Calculated properties

| Formula | Symmetry | Case | Functional | Remark | Result | measured |
|---|---|---|---|---|---|---|
| LiLa2CuO2S2 | P-4m2 | - | SevenNet-0 (machine-learned potential) | - | Hill-averaged shear modulus GH 37.22 GPa; Young's modulus (Voigt–Reuss–Hill average) 95.79 GPa; elastic constant C11 142.5 GPa; elastic constant C12 47.14 GPa; elastic constant C13 49.64 GPa; elastic constant C33 102.9 GPa | - |
| MoWS2Se2 | Cm | - | HSE06+D3(BJ) | - | computed energy band gap 1.24 eV | MoWS2Se2 (alloy, P63/mmc): optical gap = 1.74 eV (nanostructure, UV-Vis absorbance) |
| RbAg2YCl6 | R-3 | constrained to the KAg2YCl6 lattice | PBEsol | - | static relative permittivity 7.4 | - |
| Na2HgSiTe4 | I-42m | - | MACE-MPA-0 (machine-learned potential) | without LO-TO splitting | maximum zone-center phonon frequency (no LO-TO splitting) 316 cm-1 | - |